Crystal & Space group & System & experiment & Method & Remark & top zone-centre optical mode [cm-1] \\
\hline
Mo2ZrN & Cmmm & on the lattice of Hf2ZrN & - & MACE-MPA-0 (machine-learned potential) & without LO-TO splitting & 311 \\
tetragonal TiAu2 & I4/mmm, no. 139 & under uniaxial strain of +1.6% in the [100] direction & - & MACE-MPA-0 (machine-learned potential) & without LO-TO splitting & 200 \\
AlBAs2 & P-4m2 & +1.5% biaxial strain in the (001) plane & - & PET-MAD-S 1.6 (machine-learned potential) & without LO-TO splitting & 633 \\
PtPd5 & P-6m2 & - & - & EAM (force field) & without LO-TO splitting & 200 \\
monoclinic Mg2NaInSe4 & Cm, no. 8 & - & - & PET-MAD-S 1.6 (machine-learned potential) & without LO-TO splitting & 302 \\
cubic Co3Al & Fm-3m, no. 225 & - & - & HSE06 hybrid DFT & without LO-TO splitting & 349 \\
monoclinic Zn2ScPd2 & C2/m, no. 12 & in the unit cell of Mg2ScPd2 & - & HSE06 hybrid DFT & without LO-TO splitting & 189 \\
tetragonal MgHgZn2Te4 & P-4m2, no. 115 & - & - & PBEsol+D3 & without LO-TO splitting & 311 \\
tetragonal Cu3In3SiSe8 & P-4, no. 81 & - & - & PET-OMAD-S (machine-learned potential) & without LO-TO splitting & 407 \\
ScRuNiIn & F-43m & - & - & MACE-MPA-0 (machine-learned potential) & without LO-TO splitting & 198 \\
Ba2CdF6 & P-3m1 & - & - & r2SCAN+D4 & without LO-TO splitting & 447 \\
pyrite-type PbO2 & - & - & PbO2 (P42/mnm): highest zone-centre phonon 653 cm⁻¹ (Raman) & DFT-LDA & without LO-TO splitting & 562 \\
InGa4P2As3 & R3m & at 2 GPa & - & HSE06 hybrid DFT & without LO-TO splitting & 389 \\
orthorhombic ZrRhPtPd & Pmmm, no. 47 & - & - & MACE-MPA-0 (machine-learned potential) & without LO-TO splitting & 196 \\
tetragonal TiNb2Mn3 & P4/mmm, no. 123 & under uniaxial strain of +0.5% in the [100] direction & - & SevenNet-l3i5 (machine-learned potential) & without LO-TO splitting & 293 \\
monoclinic Cl & P21/c, no. 14 & at 1.5 GPa & Cl (Cmce) at ambient pressure: highest zone-centre phonon 540 cm⁻¹ (15 K, Raman spectroscopy) & rVV10 & without LO-TO splitting & 415 \\
monoclinic MgTa2O6 & C2/m, no. 12 & - & - & MACE-MPA-0 (machine-learned potential) & without LO-TO splitting & 847 \\
rhombohedral Ti3S5Se & R3, no. 146 & - & - & r2SCAN+D3(BJ) & without LO-TO splitting & 373 \\
Hf2ZrCN & R3m & - & - & PET-MAD-S 1.6 (machine-learned potential) & without LO-TO splitting & 565 \\
YInSe2 & Amm2 & - & - & r2SCAN meta-GGA & without LO-TO splitting & 211 \\
orthorhombic CoSi & Pnma, no. 62 & (001)-plane biaxial strain: +1.2% & unstrained CoSi (P213): highest zone-centre phonon 420 cm⁻¹ (single crystal, infrared reflectivity) & DFT (PBEsol) & without LO-TO splitting & 445 \\
Cr3Ir & Pm-3n & - & - & DFT-LDA & without LO-TO splitting & 267 \\
ZrW2N3 & Cm & - & - & DFT (PBEsol) & without LO-TO splitting & 627 \\
rhombohedral SiGe3 & R3m, no. 160 & (0001)-plane biaxial strain: -3% & - & GFN1-xTB (tight binding) & without LO-TO splitting & 353 \\
TiSi2-type RuAl2 & - & (001)-plane biaxial strain: -3% & - & PET-MAD-S 1.6 (machine-learned potential) & without LO-TO splitting & 484 \\
orthorhombic In4NAs3 & Amm2, no. 38 & in the unit cell of In4NP3 & - & PET-MAD-S 1.6 (machine-learned potential) & without LO-TO splitting & 486 \\
monoclinic MgV2O6 & C2/m, no. 12 & -3.6% strain along [100], no Poisson relaxation & unstrained MgV2O6 (C2/m): highest zone-centre phonon 925 cm⁻¹ (powder, Raman) & DFT (PBEsol) & doubtful: a label or description may not fit the structure that was computed; without LO-TO splitting & 1004 \\
RhPtAl2 & Pmmm & - & - & HSE06 hybrid DFT & without LO-TO splitting & 399 \\
Cd5S3Te2 & I-4m2 & -0.75% uniaxial strain along [001] & - & r2SCAN meta-GGA & without LO-TO splitting & 266 \\
Sc3Ru2Au & Cmmm & - & - & PET-OMat-S (machine-learned potential) & without LO-TO splitting & 262 \\
hexagonal LuHAt2 & P63/mmc, no. 194 & - & - & rVV10 & without LO-TO splitting & 843 \\
palmierite-type Ba3Nb2O8 & R-3m & -1% biaxial strain in the (10-10) plane & - & r2SCAN meta-GGA & without LO-TO splitting & 864 \\